Q: What does HSE06 give for Mg3CdSe4 (Pmn21)?
A: The computed bandgap is 3.1 eV.

Task: estimate the HSE06 result for Rb2HgSnSe4 (I-42m).
Answer: computed bandgap 2.4 eV

Q: What does HSE06 give for RbTlGeS3 (C2/m)?
A: The computed bandgap is 2.5 eV.

Q: What does HSE06 give for Tl2Hg3Te4 (C2/c)?
A: The computed bandgap is 1.3 eV.
When it is measured, the optical gap is 0.9 eV (at an unstated temperature).